First-principles data

AM05 run on GaAl₂N₃ (P6₃mc), (0001) plane strained biaxially by +1% finished: calculated bandgap energy = 3.10 eV; vs experimental value: GaAl2N3 (alloy, P63mc): band gap 4.87 eV (film, optical transmittance and reflectance)
MACE-MPA-0 (machine-learned potential) run on HfNb₃Ta₄Ge₄ (Amm2) finished: highest zone-center phonon frequency of the computed cell = 247.5 cm-1
LDA run on Li₂BiSbS₄ (P2/m) finished: m_h* (harmonic average over directions) = 0.940 mₑ
r2SCAN run on BeCd₂ZnS₄ (R3m), [112̄0] axis strained by +2.4%, remaining dimensions unchanged (remark: without LO-TO splitting) finished: highest optical phonon frequency at Γ = 600 cm-1